First-principles data

According to LDA, a neutral zirconium-site vacancy (next to 3 C and 3 N) in CN₂Zr₃ [P3̄m1] (supercell size: 24 atoms, reference: pure elements) (remark: doubtful: it includes the strain energy of another functional's geometry) has an energy of formation of 6.11 eV.
According to PET-OMAD-S (machine-learned potential), neutral antisite nitrogen on the phosphorus sublattice in Al₄N₃P [P4̄3m] (supercell size: 64 atoms, reference: pure elements) has an energy of formation of -3.30 eV.
According to GGA-PBEsol, a neutral silicon-site vacancy (site 4 of 5) in Ge₄Si₅Sn₃ [P3m1] (supercell size: 36 atoms, reference: pure elements) has an energy of formation of 2.79 eV.
According to SevenNet-0 (machine-learned potential), neutral boron at an interstitial site in RhO₂ (rhodium dioxide) [P4₂/mnm] (supercell size: 24 atoms, chemical potential limit: O-rich) has an energy of formation of -3.68 eV.
At the PET-OMat-S+D3(BJ) (machine-learned potential) level, neutral antisite indium on the yttrium sublattice in InN₄Sc₂Y [R3m] (supercell size: 32 atoms, reference: pure elements) shows an energy of formation of 3.93 eV.
At the MACE-MPA-0 (machine-learned potential) level, a neutral nitrogen-site vacancy (site 2 of 2) in δ3-molybdenum mononitride (supercell size: 32 atoms, chemical potential limit: N-rich) (remark: doubtful) shows an energy of formation of 1.30 eV.
According to PET-OMAD-S (machine-learned potential), neutral nitrogen at an interstitial site in rutile-type ruthenium(IV) oxide (+1% biaxial (001) strain, 24-atom supercell, Ru-rich conditions) has an energy of formation of 3.47 eV.
At the r²SCAN level, a neutral selenium-site vacancy (next to 3 Bi and 3 Sb) in a sheet of BiSbSe₃ (supercell size: 35 atoms, reference: pure elements) shows an energy of formation of 1.64 eV.
At the SCAN level, a neutral oxygen-site vacancy (4-fold site) in Ba₂LaO₆Ta [C2/m] (supercell size: 30 atoms, reference: pure elements) (remark: doubtful: it includes the strain energy of another functional's geometry) shows an energy of formation of 6.91 eV.
According to PBE+D3(BJ), a neutral selenium-site vacancy (site 4 of 4) in ordered W₀.₇₅Mo₀.₂₅Se₂ [P6̄m2] (supercell size: 36 atoms, reference: pure elements) has an energy of formation of 3.16 eV.
At the PET-MAD-S 1.6 (machine-learned potential) level, a neutral Al-on-In antisite in InAl3AsPSb2 [Pmm2] (32-atom cell, from the pure elements) shows an energy of formation of -0.35 eV.
At the PBE+D3(BJ) level, a neutral Al-on-Ga antisite (site 3 of 4) in Ga2AlN3 [Cm] (24-atom cell, from the pure elements) (remark: doubtful: it includes the strain energy of another functional's geometry) shows an energy of formation of -1.92 eV.
At the PW91 level, a neutral N vacancy (site 4 of 4) in ZnIn6GeN8 [P3m1] (32-atom cell, from the pure elements) (remark: doubtful: it includes the strain energy of another functional's geometry) shows an energy of formation of 1.80 eV.
According to r²SCAN, a neutral sulfur-site vacancy (next to 2 Sn and 1 Ta) in S₄SnTa [P2/m] (supercell size: 24 atoms, reference: pure elements) (remark: doubtful: it includes the strain energy of another functional's geometry) has an energy of formation of 1.15 eV.
According to LDA, the neutral vacancy in hcp yttrium (supercell size: 36 atoms, reference: pure elements) (remark: doubtful: it includes the strain energy of another functional's geometry) has an energy of formation of 2.28 eV.
At the GGA-PBE level, a neutral germanium-site vacancy in GeNiPdSi [P2₁/m] (supercell size: 32 atoms, reference: pure elements) (remark: doubtful: it includes the strain energy of another functional's geometry) shows an energy of formation of 1.03 eV.
According to EAM (force field), the neutral vacancy in Nb (niobium) (supercell size: 32 atoms, reference: pure elements) has an energy of formation of 3.16 eV. When Nb (Im-3m) is measured, the vacancy formation energy is 2.65 eV (by positron annihilation).
According to MACE-MPA-0 (machine-learned potential), a neutral nitrogen-site vacancy (next to 6 W) in N₃TaW₂ [P6̄m2] (supercell size: 24 atoms, reference: pure elements) has an energy of formation of 1.22 eV.
According to GGA-PBEsol, a neutral Si vacancy (site 1 of 2) in Pd2Si [P31m] (27-atom cell, Si-rich) (remark: doubtful) has an energy of formation of 2.88 eV.
At the PET-OMAD-S (machine-learned potential) level, a neutral niobium-site vacancy (site 2 of 2) in Al₉Nb₃Ti₄ [P4/mmm] (supercell size: 32 atoms, reference: pure elements) shows an energy of formation of 1.73 eV.
At the r²SCAN level, a neutral sodium-site vacancy in N₂NaTa [R3̄m] (supercell size: 28 atoms, reference: pure elements) (remark: doubtful) shows an energy of formation of 2.99 eV.
At the PET-OMat-S (machine-learned potential) level, a neutral tin-site vacancy in ordered Sn₀.₅Si₀.₅O₂ [Cmmm] (biaxial ε∥ = -1.5% on (010) ≡ {110}_tet, 24 atoms/cell, μi from the pure elements) shows an energy of formation of 8.16 eV.
According to GGA-PBEsol, a neutral Pd-on-Mg antisite in β-MgPd3 [Pm-3m] (32-atom cell, Pd-rich) has an energy of formation of -0.25 eV.
At the RPBE level, a neutral oxygen-site vacancy (site 1 of 3) in O₁₃Pb₄Ru₄ [I4̄m2] (supercell size: 42 atoms, reference: pure elements) (remark: doubtful: it includes the strain energy of another functional's geometry) shows an energy of formation of 3.12 eV.